HSE06 hybrid DFT predicts that CoPdZr$_4$ (space group P4/mmm, No. 123) (on the lattice of Ti4CoPd) (remark: doubtful: the cells may be in different spin or electronic states, so their differences needn't come from the stated change) has a density of states N(E) averaged over approximately E$_F$ ± 0.2 eV of 0.507 states/eV per atom.
MS2 predicts that CuNi$_3$ (space group P4/mmm, No. 123) has a heat of formation of 0.03 eV/atom.
r2SCAN meta-GGA gives NbTiVW (space group F-43m, No. 216) (-1.5% biaxial strain in the (001) plane) a density of states N(E) averaged over approximately E$_F$ ± 0.2 eV of 1.570 states/eV per atom, an average v$_F$ of 3.911 10⁵ m/s, a strain energy E$_s$ of 5.478 meV atom⁻¹ and a half-trace of the in-plane stress tensor (compression negative) of -3.886 GPa.
HISS predicts that AuNi$_5$Pd$_2$ (space group Cmmm, No. 65) has a density of states N(E) averaged over approximately E$_F$ ± 0.4 eV of 0.206 states/eV per atom, a degree of spin polarisation around E$_F$ of -8.74 % and a maximum site-projected spin moment of 1.024 μB.
DFT (PBEsol) predicts that CsIF6 (space group R-3) (-2% biaxial strain in the (10-10) plane) has a calculated lowest direct bandgap of 4.054 eV.
DFT-LDA gives MoSi2-type Ti2Pd (space group I4/mmm) (-4.5% biaxial strain in the (100) plane) a mean atomic volume of 14.6 Å³/atom. In the lab, unstrained Ti2Pd (I4/mmm) shows a volume of 16.00 Å³/atom (diffraction).
r2SCAN+D3(BJ) gives BrOSr (space group C2/m, No. 12) (at 1.5 GPa) a longest Br–neighbour distance in the first coordination sphere of 3.100 Å and a ΔV/V of -9.985 %.
HSE06 hybrid DFT predicts that Ag$_2$Cs$_3$P$_2$Rb (space group Pm, No. 6) has a mean atomic volume of 34.8 Å³/atom.